DFT results

PBEsol+D3(BJ) run on 2H-silicon carbide [P6_3mc, No. 186], +0.75% (10-10) biaxial strain finished: calculated band-gap energy = 2.03 eV [experiment: unstrained SiC (2H, P63mc): band gap = 3.2 eV]
HSE06@PBE run on HfZr3S8 [P-43m] finished: calculated band-gap energy = 2.10 eV
PBE0@PBE run on hexagonal WMoSe4 [P-6m2, No. 187] finished: calculated band-gap energy = 1.86 eV [experiment: Mo0.5W0.5Se2 (monolayer, P63/mmc): optical gap = 1.65 eV (monolayer, 12 K, photoluminescence)]
GW (G0W0 from PBE) run on trigonal WSSe [P-3m1, No. 164] finished: calculated band-gap energy = 1.09 eV [experiment: WSSe (P3m1): optical gap = 1.9 eV (film, 1 layer, 0 K, photoluminescence)]
PW91 run on rhombohedral Co3NiSi8 [R-3m, No. 166], +1% (0001) biaxial strain finished: calculated band-gap energy = 0.00 eV
HSE06 hybrid DFT run on NaCl-type neodymium monosulfide, -1.2% strain applied along the [001] axis finished: calculated band-gap energy = 0.00 eV [experiment: unstrained NdS (NaCl type, Fm-3m): band gap = 0 eV (a metal, no gap)]
HSE06@PBE run on tetragonal Ga2S2Te [I4_1md, No. 109] finished: calculated band-gap energy = 2.91 eV
GW (G0W0 from PBE) run on tetragonal Hf2PtNiGe2 [P-4m2, No. 115] finished: calculated band-gap energy = 0.71 eV
vdW-DF2 run on monoclinic Li4SiGeO6 [Cm, No. 8] finished: calculated band-gap energy = 3.64 eV
rev-vdW-DF2 run on monoclinic HfPtSe4 [C2/m, No. 12], +2% (100) biaxial strain finished: calculated band-gap energy = 0.00 eV
HSE06@PBE run on rhombohedral Y6TeO12 [R-3, No. 148] finished: calculated band-gap energy = 4.27 eV
PBE+D3 run on beta-Si3N4 [P63/m], started as P63 finished: calculated band-gap energy = 4.10 eV [experiment: Si3N4 (amorphous): band gap = 5.0 eV (stoichiometric)]
DFT-LDA run on tetragonal W4Ag [I4/mmm, No. 139] finished: calculated band-gap energy = 0.00 eV
HSE06@PBE run on Lu2Si2O7 [C2/m], +2% biaxial strain in the (010) plane finished: calculated band-gap energy = 6.47 eV [experiment: unstrained Lu2Si2O7 (C2/m): optical gap = 7.15 eV (10 K, exciton peak in synchrotron VUV luminescence excitation)]
HSE06@PBE run on trigonal GaAl2N3 [P3m1, No. 156], P3m1 site ordering, fraction of unlike pairs = 33% finished: calculated band-gap energy = 4.48 eV [experiment: GaAl2N3 (alloy, P63mc): band gap = 4.87 eV (film, optical transmittance and reflectance)]
DFT (PBEsol) run on hexagonal TaNb3N4 [P-6m2, No. 187], +0.75% strain applied along the [0001] axis finished: calculated band-gap energy = 0.00 eV